DFT results

r2SCAN predicts that Cr7Ge in Pm-3 (+0.5% (001) biaxial strain) has a minimum optical phonon frequency ω_min at the Γ point (imaginary modes negative) of 159.1 1/cm. MEAM (force field) predicts that L12 Fe3Pt (+2.4% (110) biaxial strain) has an elastic strain energy of 13.64 meV/atom and a mean in-plane normal stress in the tension-positive convention of 7.086 GPa. r2SCAN gives C6Si5Sn in P3m1 a me* of 0.46 mₑ. r2SCAN gives B4PSb3 in R3m a minimum optical phonon frequency ω_min at the Γ point (imaginary modes negative) of 80.13 1/cm. PET-OMat-S (machine-learned potential) gives AuSbTe in C2/c a bulk modulus B0 of 34 GPa. PET-OMAD-S (machine-learned potential) predicts that Cd4HgS2Se3 in R3m has a minimum optical phonon frequency ω_min at the Γ point (imaginary modes negative) of 19.63 1/cm. PBEsol predicts that C3Sc2Zr4 in C2/m has an atomic volume of 16.9 Å³/atom. PBEsol gives AgLi2Pd3Sc6 in Immm an atomic volume of 18.1 Å³/atom. PBEsol predicts that AsCa4ClTe2 in I4/mmm (at the lattice parameters of Ca4SbTe2Cl) (remark: without LO-TO splitting) has a highest optical phonon frequency at Γ of 207 1/cm. Experimentally, CdO (Fm-3m) has a volume of 12.94 Å³/atom (diffraction). LDA gives rock-salt CdO an atomic volume of 12.6 Å³/atom. r2SCAN+rVV10 gives AgAu2InPd in P3m1 (at the lattice parameters of CoAu2AgIn) a mean density of states in a window of roughly ±0.2 eV centred on EF of 0.318 states/eV per atom. r2SCAN gives RhAg4 in I4/m (+2.4% uniaxial strain along [001]) a mean density of states in a window of roughly ±0.2 eV centred on EF of 0.417 states/eV per atom, an elastic strain energy of 2.024 meV/atom and an applied uniaxial stress (σ > 0 for tension) of 1.730 GPa. N12-SX predicts that CdHgSSe in R3m has a theoretical band gap of 0.74 eV. HSE06 gives MgRh2In in Fm-3m (remark: without LO-TO splitting) a highest optical phonon frequency at Γ of 285 1/cm. SCAN+rVV10 predicts that In4Ni2Y in I4/mmm has an atomic volume of 19.0 Å³/atom. HSE06 gives SnNb2GaSb2 in P-4m2 a minimum optical phonon frequency ω_min at the Γ point (imaginary modes negative) of 95.57 1/cm. Experimentally, LiMnO2 (C2/m) has a = 5.439, b = 2.809, c = 5.388 Å (neutron powder diffraction, on the paper's own axes). Experimentally, LiMnO2 (orthorhombic, Pmmn) has a density of 4.2 g/cm³. r2SCAN predicts that layered LiMnO2 (remark: not the ground state) has a crystallographic density Dx of 4.222 g/cc, a mean nearest-neighbor separation of 1.962 Å, a lattice parameter a of 5.457 Å, a cell parameter along the b axis of 2.808 Å, a unit-cell edge length c of 5.376 Å and an interaxial angle β in the conventional cell of 116.3 deg. r2SCAN gives Mg4O5Zn in I4/m a lattice parameter a of 6.663 Å, a unit-cell edge length c of 4.208 Å, a crystallographic density Dx of 4.313 g/cc, a mean nearest-neighbor separation of 2.088 Å, a shortest Zn–neighbor distance in the first coordination shell of 2.104 Å and a maximum first-shell Zn–neighbour separation r_max of 2.141 Å. r2SCAN gives BiGaO3 in Cm an atomic volume of 13.0 Å³/atom. r2SCAN gives GaSbTeO6 in P312 an atomic volume of 15.3 Å³/atom. rev-vdW-DF2 predicts that IrTeCl in P3m1 has a formation energy from the elements of -0.34 eV per atom. HSE06 gives CsTlGeCl5Br in Imm2 an atomic volume of 31.2 Å³/atom. PBEsol predicts that Al2Cu2NiPt in P4mm has a mean density of states in a window of roughly ±0.2 eV centred on EF of 0.413 states/eV per atom. r2SCAN gives BiOSe in I4/mmm a lattice parameter a of 3.994 Å, a unit-cell edge length c of 15.54 Å, a crystallographic density Dx of 8.143 g/cc and a mean nearest-neighbor separation of 2.353 Å.